DFT results

With HSEsol, we obtain for Mg5CdPt4Au2 (I4/mmm) (at 15 GPa) a calculated bandgap of 0.00 eV.
Calculations on Pb7Sn3 (C2/m) (on the lattice of In7Sn3) with PBEsol (remark: without LO-TO splitting) yield a top zone-centre optical mode of 110 cm-1.
With r²SCAN, we obtain for Li2Ca2AsP (P-4m2) a ρ of 2.341 g/cm^3, a mean nearest-neighbour distance of 2.824 Å, a lattice parameter a of 4.645 Å, a lattice parameter c of 6.571 Å and a mean nearest-neighbour (NN) distance of lithium for a coordination number of 4 of 2.845 Å.
With SevenNet-l3i5 (machine-learned potential), we obtain for Ti2Pt3 (C2/m) a lowest optical-branch frequency at the BZ center (negative for an imaginary mode) of 81.82 cm-1.
Calculations on ordered AlSe0.5S0.5 (R3m) with rev-vdW-DF2 yield a mean atomic volume of 23.4 Å³/atom.
With optPBE-vdW, we obtain for IrSF (P3m1) a lowest optical-branch frequency at the BZ center (negative for an imaginary mode) of 212.6 cm-1.
Calculations on Ba2N2F (C2/c) (-2% biaxial strain in the (001) plane) with r2SCAN+SOC yield a near-Fermi-level density of states (DOS, window half-width ≈ 0.2 eV) of 0.352 states/eV per atom.
With HSE06, we obtain for Ga2AlNAs2 (I-4m2) (at 10 GPa) a mean atomic volume of 16.9 Å³/atom.
Calculations on Al3BAs4 (Pmm2) with PBEsol (remark: without LO-TO splitting) yield a top zone-centre optical mode of 582 cm-1.
Calculations on Rb2PdF5 (P4/mmm) with HSE06 yield an E_f of -2.20 eV per atom.
Calculations on YTiB4 (Pmma) (2 + 2 superlattice) with PET-OMat-S (machine-learned potential) yield an E_f of -0.70 eV per atom.
Calculations on alpha-mercury sulfide (+2% biaxial strain in the (0001) plane) with PET-OMAD-S+D3(BJ) (machine-learned potential) yield a mean atomic volume of 22.0 Å³/atom. In the lab, unstrained HgS (P3221) shows a volume of 23.55 Å³/atom (diffraction).
With r²SCAN, we obtain for Ge2N2O (Cmc21) (+2% uniaxial strain along [010]) a lattice parameter a of 9.284 Å, a unit-cell edge length b of 5.890 Å, a lattice parameter c of 5.115 Å, a ρ of 4.495 g/cm^3, a mean nearest-neighbour distance of 1.784 Å and a shortest N–neighbor distance in the first coordination shell of 1.822 Å. When Ge2N2O (Cmc21) is measured, a = 9.312, b = 5.755, c = 5.105 Å (time-of-flight neutron diffraction, on the paper's own axes).
Calculations on ScIrGa2 (Cmcm) with HSE06 yield a bulk elastic modulus of 126 GPa.
Calculations on ordered Ga0.5Al0.5P (P21/m) with r²SCAN yield a polycrystalline transverse sound velocity of 4.088 km/s and a Debye temperature from elastic constants of 491.2 K.
With LDA, we obtain for PdPt5 (C2/m) a near-Fermi-level density of states (DOS, window half-width ≈ 0.2 eV) of 1.766 states/eV per atom.
With r²SCAN, we obtain for TiTaMnNi (F-43m) (remark: doubtful: the cells may be in different spin or electronic states, so their differences needn't come from the stated change) a near-Fermi-level density of states (DOS, window half-width ≈ 0.2 eV) of 1.100 states/eV per atom and a mean Fermi velocity ⟨v_F⟩ of 2.832 10⁵ m/s.
Calculations on Hf3SSe4Te (P3m1) with rVV10 yield an E_f of -1.25 eV per atom.
With r²SCAN, we obtain for NaLi3HfS4 (P-43m) a ρ of 2.655 g/cm^3, a mean nearest-neighbour distance of 2.475 Å, a lattice parameter a of 6.029 Å and a mean nearest-neighbour (NN) distance of lithium for a coordination number of 4 of 2.538 Å.
Calculations on CsRbLi2Br2Cl2 (Amm2) with WC (remark: doubtful: it includes the strain energy of another functional's geometry) yield an E_f of -1.84 eV per atom.
Calculations on AlBNP (P3m1) (-0.75% biaxial strain in the (0001) plane) with r²SCAN yield a strain component in the direction normal to (0001) of 0.210 %.
With vdW-DF3-opt1, we obtain for Si3Sn (Pm-3m) (remark: doubtful) a near-Fermi-level density of states (DOS, window half-width ≈ 0.2 eV) of 0.411 states/eV per atom.
Calculations on FeRu2Al (R-3m) with PBEsol yield a polycrystalline transverse sound velocity of 3.643 km/s and a Debye temperature from elastic constants of 516.2 K.
Calculations on SbSF (Pnma) with PET-MAD-S 1.6+D3(BJ) (machine-learned potential) yield an E_f of -1.29 eV per atom.
With PET-OMat-S (machine-learned potential), we obtain for AsTe2 (C2/m) (+1.5% shear strain between [001] and [010]) an E_strained − E_unstrained of 0.089 meV per atom and a shear stress component of 0.070 GPa.
With r²SCAN, we obtain for TaV (P4/nmm) (2 + 2 superlattice) a near-Fermi-level density of states (DOS, window half-width ≈ 0.4 eV) of 1.404 states/eV per atom, a direction-averaged Drude plasma frequency of 6.966 eV, an in-plane Drude plasma frequency of 7.231 eV, a free-carrier plasma energy in the c direction of 6.404 eV, a direction-averaged ρλ of 4.671 10⁻¹⁶ Ω m² and an in-plane ρ_0 × λ (⊥ c) of 4.339 10⁻¹⁶ Ω m².
Calculations on MgCdHgZnTe4 (Pm) with r²SCAN yield a lowest optical-branch frequency at the BZ center (negative for an imaginary mode) of 26.09 cm-1.
With MS1, we obtain for B2 VRu (Pm-3m) a near-Fermi-level density of states (DOS, window half-width ≈ 0.2 eV) of 1.528 states/eV per atom and a mean Fermi velocity ⟨v_F⟩ of 3.230 10⁵ m/s.
With r²SCAN, we obtain for ZrRh (Pnma) a ρ of 8.911 g/cm^3, a mean nearest-neighbour distance of 2.602 Å, a lattice parameter a of 6.151 Å, a unit-cell edge length b of 4.476 Å, a lattice parameter c of 5.256 Å and a mean Rh-site bond distance (CN = 12) of 2.994 Å. In experiments on it, a = 6.63, b = 4.41, c = 5.38 Å (diffraction, on the paper's own axes).
With r²SCAN, we obtain for MgHgS2 (Pmc21) an average high-frequency dielectric constant of 5.483 and a direction-averaged n(0) of 2.342.
Calculations on SrMgAu2Ga2 (P-3m1) with r²SCAN yield a phonon-limited basal-plane resistivity at 300 K of 9.542 μΩ-cm, a phonon-induced electrical resistivity in the c direction at 300 K of 108.3 μΩ-cm, an e-ph coupling constant of 0.396 and an electronic mean free path ℓ at 300 K of 10.72 nm.
Calculations on MgMn4Sn (F-43m) with r²SCAN yield a mean atomic volume of 13.1 Å³/atom.